Task: estimate the PBE+D3(BJ) result for YBiTe2 (P3m1) (+1.8% shear strain between [1-100] and [0001]).
Answer: mean distance to the nearest neighbour 3.043 Å, shortest distance from Te to its first shell of neighbours 2.964 Å and longest distance from Te to its first shell of neighbours 3.355 Å

Q: What does r2SCAN+rVV10 give for CrSBr (Pmmn, orthorhombic) (remark: doubtful: it includes the strain energy of another functional's geometry)?
A: The formation energy is -1.20 eV per atom.

Task: estimate the r2SCAN result for rock-salt InP.
Answer: volume 20.7 Å³ per atom
Experiment gives InP (F-43m) a volume of 25.03 Å³/atom (diffraction).

Q: What does PBE+U give for GdNb3O9 (C2/m)?
A: The volume is 12.2 Å³ per atom.

Task: estimate the PBEsol result for MgCd₂Mn₃Te₆ (P4/mmm, tetragonal) (pressurized to 2 GPa).
Answer: volume 23.9 Å³ per atom

Task: estimate the GFN1-xTB (tight binding) result for AlB₄As₅ (R3m, rhombohedral).
Answer: density of states within about 0.2 eV of the Fermi level 0.058 states/eV per atom

Q: What does LDA give for CdZnTe₂ (R3m, rhombohedral)?
A: The lowest optical phonon at the zone centre (negative if imaginary) is 34.92 cm⁻¹.

Q: What does PBE give for Sr₂TiRuO₆ (P4/mmm, tetragonal) (pressurized to 2 GPa) (remark: doubtful)?
A: The magnetic moment is 0.02 μB per atom.

Task: estimate the RPBE result for MgZn₃S₄ (Pm, monoclinic) (uniaxial strain ε = +2.4% along [010]).
Answer: volume 22.3 Å³ per atom

Q: What does PBEsol give for GaAl2Sb3 (P3m1)?
A: The elastic constant C33 is 103.5 GPa, the elastic constant C44 is 26.11 GPa, the Poisson's ratio (Hill average) is 0.266, the Vickers hardness (empirical estimate) is 4.464 GPa, the longitudinal speed of sound in a polycrystal is 4.463 km/s and the transverse speed of sound in a polycrystal is 2.521 km/s.

Task: estimate the r2SCAN result for GaAlAsP (Cm, monoclinic) (+3% [100] uniaxial strain, lateral dimensions fixed).
Answer: calculated band gap 1.72 eV

Q: What does PBEsol give for Ga2NP (P3m1) (remark: without LO-TO splitting)?
A: The highest zone-center phonon is 564 cm⁻¹.

Task: estimate the PBE result for NiAuIn₂ (P2/m, monoclinic) (remark: doubtful: it includes the strain energy of another functional's geometry).
Answer: formation energy -0.16 eV per atom

Task: estimate the LDA result for Zn₂GaAl₃O₈ (Cm, monoclinic) (under biaxial strain of +2.4% in the (100) plane, other dimensions fixed).
Answer: electron effective mass 0.29 electron masses

Task: estimate the PBE result for Ag₅CuGaSn (Pmm2, orthorhombic) (uniaxial strain ε = +0.75% along [100]).
Answer: volume 17.8 Å³ per atom

Q: What does PBEsol give for CsCl-type CuZr (uniaxial strain ε = -1.6% along [110])?
A: The density of states within about 0.2 eV of the Fermi level is 1.339 states/eV per atom, the mean Fermi velocity is 3.072 10⁵ m/s and the energy relative to the unstrained cell is 0.923 meV/atom.

Task: estimate the PBEsol result for HfTi₂SiO₈ (Pmmm, orthorhombic) (pressurized to 7.5 GPa).
Answer: hole mass (harmonic mean over directions) 2.160 m_e

Task: estimate the SevenNet-0 (machine-learned potential) result for Ca4As2S (P3m1).
Answer: elastic constant C44 8.05 GPa

Task: estimate the PBE0@PBE result for a two-dimensional (2D) nanosheet of ZrS₂ (strained +1% along both in-plane axes).
Answer: electron affinity 4.44 eV

Q: What does MACE-MPA-0 (machine-learned potential) give for CdVO₃ (P4mm, tetragonal) (in the PbVO₃ lattice)?
A: The lowest optical phonon at the zone centre (negative if imaginary) is 56.68 cm⁻¹.

Q: What does PBE give for MgZnO₂ (Pmn2₁, orthorhombic) (+3% [001] uniaxial strain, lateral dimensions fixed)?
A: The mean distance to the nearest neighbour is 2.007 Å, the shortest distance from Zn to its first shell of neighbours is 2.013 Å and the longest distance from Zn to its first shell of neighbours is 2.043 Å.

Task: estimate the PBE+U result for GdAg₃P₃ (Cmcm, orthorhombic).
Answer: lattice constant a 4.182 Å, lattice constant b 7.292 Å and lattice constant c 19.50 Å

Task: estimate the PBE+D3(BJ) result for BeBrCl (Pbam, orthorhombic) (uniaxial strain ε = -2% along [001]).
Answer: electron effective mass 0.60 electron masses

Task: estimate the PBE result for TiCrCN (P4/mmm) (remark: not the ground state).
Answer: magnetic moment 0.59 μB per atom

Q: What does LDA give for Ti₂Re₂Se₇Te (Pm, monoclinic)?
A: The density of states within about 0.4 eV of the Fermi level is 0.471 states/eV per atom.

Task: estimate the PBE+U result for CuHgMnO₄ (Cmcm, orthorhombic).
Answer: lattice constant a 5.903 Å, lattice constant b 9.434 Å and lattice constant c 6.891 Å

Task: estimate the PBEsol result for Ta₂NbN₃ (P6₃/mmc, hexagonal).
Answer: density of states within about 0.4 eV of the Fermi level 0.268 states/eV per atom

Q: What does PBE give for Sc₄InB₂N₇ (Cm, monoclinic) (under biaxial strain of +1% in the (001) plane, other dimensions fixed)?
A: The electron effective mass is 0.67 electron masses.

Task: estimate the PBEsol result for cubic perovskite CsCdBr₃ (Pm3̄m, cubic).
Answer: volume 32.8 Å³ per atom
Experiment gives it a volume of 30.28 Å³/atom (diffraction).

Task: estimate the r2SCAN result for orthorhombic Ag₂SO₄ (ε_biax = -3% in the (100) plane).
Answer: lattice constant a 5.860 Å, lattice constant b 10.64 Å, lattice constant c 12.14 Å, density 5.469 g/cm³, mean distance to the nearest neighbour 1.713 Å and shortest distance from S to its first shell of neighbours 1.482 Å
As measured, Ag2SO4 (oF56, Fddd) has a = 5.82 Å (on the paper's own axes). As measured, unstrained Ag2SO4 (orthorhombic, Fddd) has a density of 5.45 g/cm³ (302.4 K).

Task: estimate the vdW-DF-C09 result for BiSe (P21/c).
Answer: density of states within about 0.2 eV of the Fermi level 0.377 states/eV per atom and energy relative to the P-3m1 structure 146.7 meV/atom

Task: estimate the SevenNet-0 (machine-learned potential) result for CuZn₃O₄ (Imm2, orthorhombic) (remark: doubtful: it relaxed to a cell whose proportions differ from the given one's by over 8%).
Answer: shear modulus (Hill average) 32.08 GPa, Young's modulus (Hill average) 87.89 GPa, Poisson's ratio (Hill average) 0.370, longitudinal speed of sound in a polycrystal 5.205 km/s, transverse speed of sound in a polycrystal 2.365 km/s and elastic Debye temperature 349.5 K